According to HSE12+SOC, TaMn2 [I4/mmm] has a theoretical E_gap of 0.00 eV.
At the r²SCAN+D4 level, GaOCl (gallium oxide chloride) [Pmmn] shows a theoretical E_gap of 4.55 eV.
At the HSE06 level, ordered Ga0.5Al0.5N [R3m] (+2% biaxial strain in the (0001) plane) shows a theoretical E_gap of 3.80 eV.
At the HSE06 level, Be3ZnSe4 [P-43m] shows a theoretical E_gap of 3.59 eV.
According to PBEsol, NaLi4NBr2 [R-3m] has a theoretical E_gap of 1.45 eV.
At the HSE06 level, ordered Mg0.2Cd0.8Te0.2S0.8 [Imm2] shows a theoretical E_gap of 1.75 eV.
At the LDA level, WSSe [P-6m2] (+2.4% shear strain between [1-100] and [0001]) shows a theoretical E_gap of 0.85 eV. When WSSe (P3m1) is measured, the optical gap is 1.9 eV (film, 1 layer, 0 K, photoluminescence).
At the r²SCAN level, Ga4Al3As3Sb4 [R3m] shows a theoretical E_gap of 0.00 eV.
According to DD-RSH-CAM, Be4Si3CN8 [C2] has a theoretical E_gap of 5.88 eV.
According to HSE06, ordered ZnS0.5Se0.5 [I-42d] (-0.5% biaxial strain in the (110) plane) has a theoretical E_gap of 2.77 eV.
According to HSE06+D3(BJ), AsSe3S2F [P1] has a theoretical E_gap of 1.64 eV.
According to HSE06, AlSb (aluminium antimonide) [Pa-3] has a theoretical E_gap of 0.49 eV. In the lab, AlSb (phase not stated) shows a band gap of 1.6 eV (indirect, conduction minimum near X).
At the r²SCAN+D3(BJ) level, ordered AlSI0.25Cl0.25Br0.5 [P1] shows a theoretical E_gap of 3.35 eV.
According to rMGGAC, Li2HgTe2 [I4/mmm] has a theoretical E_gap of 0.99 eV.
At the HSE06 level, Ba2SrWO6 [Fm-3m] (on the lattice of Ba2SrSeO6) shows a theoretical E_gap of 4.45 eV.
According to HSE06, zincblende boron monophosphide [F-43m] has a theoretical E_gap of 2.00 eV. Experimentally, it has a band gap of 2.0 eV (adamantine, 300 K).
At the HSE06 level, V2CrS6 [P-31m] shows a theoretical E_gap of 0.00 eV.
According to GW (G0W0@HSE06), ordered Sc0.5In0.5N [R3m] (+1.5% uniaxial strain along [0001]) has a theoretical E_gap of 2.34 eV.
At the HSE06+D3(BJ) level, TiPt2Se6 [P-3m1] (at 2 GPa) shows a theoretical E_gap of 0.00 eV.
At the PBEsol level, ordered YCuTe0.5S1.5 [Cm] shows a theoretical E_gap of 0.53 eV.
According to HSE12s, Y2CSe [P63/mmc] has a theoretical E_gap of 0.50 eV.
At the HSE06 level, ordered AlP0.75Sb0.25 [I-42m] (on the lattice of Ga4P3Sb) shows a theoretical E_gap of 1.69 eV.
At the rVV10 level, ordered Nb0.5Ta0.5S1.5Te0.5 [P3m1] shows a theoretical E_gap of 0.00 eV.
According to LAK, CuCdAs [P63mc] (on the lattice of CuZnAs) has a theoretical E_gap of 0.00 eV.